Formula & Space group & Case & Method & Remark & Result & lab value \\
\hline
Cd$_{2}$Hg$_{2}$STe$_{3}$ & P1 & neutral V$_{Te}$ (site 3 of 3), cell size N$_{atoms}$ = 32 & HISS & - & calculated maximum gap around the Fermi energy 1.580 eV; calculated gap between the highest occupied and lowest unoccupied levels 1.580 eV & - \\
Ta2Al & I4/mcm & (101) surface, 13.9 Å film & r2SCAN-L & - & density of electronic states g(E) within roughly 0.2 eV on either side of the Fermi level 0.787 states/eV per atom & - \\
τ-MnAl & P4/mmm & V substituting for Al, 1 in 16 & PET-OMat-S (machine-learned potential) & - & energy of substitution 0.39 eV & - \\
Ca$_{2}$MoO$_{5}$(100) surface & C2 & film thickness 8.6 Å & DFT (r2SCAN) & - & ionization potential (IP) 5.55 eV & - \\
SrRuOsO$_{6}$(11-20) surface & P312 & film thickness 5.3 Å & mBEEF & - & max. atomic spin moment m$_{s}$ 0.401 Bohr magnetons & - \\
VCoSi & P-62m & neutral vanadium antisite on the cobalt site, cell size N$_{atoms}$ = 27 & DFT (LDA) & - & density of electronic states g(E) within roughly 0.4 eV on either side of the Fermi level 1.006 states/eV per atom; net spin magnetization integrated over the cell 0.001 Bohr magnetons; max. atomic spin moment m$_{s}$ 0.002 Bohr magnetons & - \\
CsCuSe & Cmcm & (100) surface, 10.9 Å film & hybrid DFT (HSE06) & - & calculated E$_{g}$^dir 1.835 eV & - \\
Y$_{2}$Se$_{3}$(10-11) surface & R-3c & film thickness 8.8 Å & TASK & - & calculated E$_{gap}$ 3.36 eV & - \\
Cr$_{2}$HfVN$_{4}$(11-20) surface & R3m & film thickness 7.6 Å & DFT (PBEsol) & doubtful & net spin moment 0.21 μB per atom & - \\
MoCrP$_{4}$ & Cm & - & hybrid DFT (HSE06) & - & density of electronic states g(E) within roughly 0.4 eV on either side of the Fermi level 0.134 states/eV per atom & - \\
La$_{2}$Rh$_{4}$InSn$_{3}$ & P-4m2 & neutral V$_{Rh}$ (site 3 of 3), pure-element reservoirs, 30-atom supercell & PET-MAD-S 1.6 (machine-learned potential) & - & defect formation energy 0.85 eV & - \\
Rb$_{5}$AgO$_{2}$Te & P4/mmm & Pb$_{Ag}$, sublattice concentration 1/4 & SOGGA & - & net spin magnetization integrated over the cell 1 Bohr magnetons; max. atomic spin moment m$_{s}$ 0.130 Bohr magnetons & - \\
CdO(100) surface & I4/mcm & film thickness 7.6 Å & MACE-MPA-0 (machine-learned potential) & - & γ$_{surf}$ 0.48 J/m² & CdO (Fm-3m): mean surface energy 0.5 J/m² (rough surface enthalpy from heat of dissolution of powder, heat of solution calorimetry) \\
TaTi$_{2}$SnSe$_{8}$ & P3m1 & neutral V$_{Se}$ (site 2 of 8), pure-element reservoirs, 36-atom supercell & MACE-MPA-0 (machine-learned potential) & doubtful: it includes the strain energy of another functional's geometry & defect formation energy 0.73 eV & - \\
CdHg$_{3}$Zn$_{2}$Te$_{6}$ & Pm & neutral V$_{Hg}$ (site 2 of 3), cell size N$_{atoms}$ = 24 & hybrid DFT (HSE06) & doubtful: the run may have ended in a false, metastable or unconverged electronic or spin state & calculated maximum gap around the Fermi energy 0.957 eV; calculated gap between the highest occupied and lowest unoccupied levels 0.000 eV & - \\
InAl2As3 & Cmc21 & - & vdW-DF3-opt1 & - & calculated maximum gap around the Fermi energy 1.049 eV; calculated gap between the highest occupied and lowest unoccupied levels 1.049 eV & - \\
Nb3WMo2 & Cmmm & (100) surface, 4.5 Å film & DFT (PBEsol) & doubtful: the cells may differ in a second way, such as a distortion that only some of them made, so their differences needn't come from the stated change & WF 4.46 eV & - \\
Au$_{4}$Ag$_{5}$In & - & film with its surfaces parallel to the (100) planes, ~7 Å thick, indexed on the ordered crystal's axes, outermost Ag replaced by Cu & DFT (LDA) & - & WF 4.92 eV & - \\
FrZnAs & P63/mmc & - & B3LYP & - & calculated maximum gap around the Fermi energy 0.995 eV; calculated gap between the highest occupied and lowest unoccupied levels 0.995 eV & - \\
MgHgTe$_{2}$(100) surface & Pmn2$_{1}$ & film thickness 4.6 Å & HISS+SOC & - & calculated E$_{gap}$ 2.83 eV & - \\
Ra$_{2}$ScPtO$_{6}$ & Fm-3m & neutral V$_{O}$, pure-element reservoirs, 40-atom supercell & hybrid DFT (HSE06) & doubtful: it includes the strain energy of another functional's geometry & defect formation energy 0.83 eV & - \\
GeI$_{2}$ & P6$_{3}$mc & - & HSEsol & - & calculated E$_{gap}$ 2.53 eV & GeI2 (P-3m1): band gap 2.59 eV (optical measurement) \\
Mg$_{2}$Zn$_{3}$S$_{4}$O & C2 & - & DFT (r2SCAN) & - & CBM effective mass 0.24 mₑ & - \\
Ba$_{2}$Pd$_{3}$Ga$_{4}$Sn & C222 & neutral H$_{i}$, cell size N$_{atoms}$ = 30 & r2SCAN+SOC & - & density of electronic states g(E) within roughly 0.4 eV on either side of the Fermi level 0.465 states/eV per atom & - \\
TiRhCu(110) surface & I4mm & film thickness 4.4 Å & hybrid DFT (HSE06) & - & density of electronic states g(E) within roughly 0.2 eV on either side of the Fermi level 0.648 states/eV per atom & - \\
RuAl$_{2}$ & I4/mmm & - & PBEsol+SOC & - & calculated gap between the highest occupied and lowest unoccupied levels 0.000 eV & - \\
CsRbNa4P2 & Pmm2 & - & hybrid DFT (HSE06) & - & calculated E$_{gap}$ 0.83 eV & - \\
Sc$_{3}$S$_{4}$ & Cmmm & P$_{S}$ (4-fold site), doped with 25% phosphorus & DFT (r2SCAN) & - & lattice constant a 7.534 Å; lattice parameter b 10.24 Å; c-axis lattice parameter 3.723 Å; avg. dopant–NN distance (4 neighbors) 2.568 Å; lattice volume change on a per-atom basis 2.612 % & - \\
4H-NbSe$_{2}$ & - & Ag$_{Nb}$ (site 3 of 3), sublattice concentration 1/12 & HSE06+D3(BJ) & - & density of electronic states g(E) within roughly 0.4 eV on either side of the Fermi level 0.567 states/eV per atom & - \\
Mn$_{2}$Rh$_{6}$B(111) surface & Fm-3m & film thickness 17.9 Å & DFT (PBEsol) & - & net spin moment 0.80 μB per atom & - \\
Ni4Cu3Al & Pmm2 & neutral Cu vacancy (site 3 of 3), 32-atom cell & DFT (LDA) & - & density of electronic states g(E) within roughly 0.4 eV on either side of the Fermi level 0.829 states/eV per atom & - \\
TlHgInBr$_{3}$Cl$_{3}$ & P1 & - & DFT (r2SCAN) & doubtful: two programs disagree under PBEsol & CBM effective mass 1.07 mₑ & - \\